Calculated properties

r2SCAN predicts that orthorhombic Rh₅PdIn₆ [#65] has an interband ε2 (0.5 eV) of 39, an interband ε2 (0.75 eV) of 22, an interband ε2 (1 eV) of 16, an interband ε2 (1.25 eV) of 14, an interband ε2 (1.5 eV) of 13 and an interband ε2 (2 eV) of 13.

r²SCAN+U shifted to the HSE06 gap predicts that triclinic SrMn₂(P₂O₇)₂ [#2] has an onset of direct absorption at 1 per μm of 3.26 eV, a calculated onset above band gap of 0.08 eV, an onset of direct absorption at 10 per μm of 4.31 eV, a direct absorption at 589 nm of 0.00 per μm and an efficiency of an ideal solar cell 0.5 μm thick by direct absorption of 2.1 %.

r2SCAN predicts that orthorhombic TaAl [#65] has a unscreened plasma energy of free electrons of 5.36 eV, a least unscreened plasma energy over polarisations of 4.59 eV, a lowest plasmon of 17.20 eV, a plasmonic quality −ε1/ε2 at 633 nm of 0.40, a sunlight absorbed by an opaque piece of 35 % and a daylight through a 10 nm film of 25 %.

r²SCAN+rVV10 gives monoclinic Sc₄SnSbTe₂ [#10] a nearest neighbours (Sc–Sn) of 2.87 Å, a nearest neighbours (Sc–Sb) of 2.89 Å and a nearest neighbours (Sc–Te) of 2.97 Å.

r²SCAN+rVV10 predicts that monoclinic TaV₂Te₆ [#12] has a field gradient Vzz (Ta) of -18.7 ×10²¹ V/m², a field gradient's asymmetry (Ta) of 0.15, a quadrupole coupling size (Ta) of 1435 MHz, a highest NQR line (Ta) of 307 MHz, a field gradient Vzz (V) of -3.75 ×10²¹ V/m² and a field gradient's asymmetry (V) of 0.93.

r²SCAN+rVV10 predicts that rhombohedral TiS₂ [#166] has a volume of 19.9 Å³ per atom. When TiS2 (C2/m) is measured, the volume is 39.12 Å³/atom (diffraction).

r2SCAN predicts that orthorhombic FeSbTe [#31] has a nearest neighbours (Fe–Sb) of 2.56 Å and a nearest neighbours (Fe–Te) of 2.56 Å.

r2SCAN predicts that monoclinic SrC₂ [#12] has a hole mass (at 4° from the normal to the ab plane) of 4.4 m_e, a hole mass (at 4° from a) of 6.4 m_e and a hole mass (along b) of 11 m_e.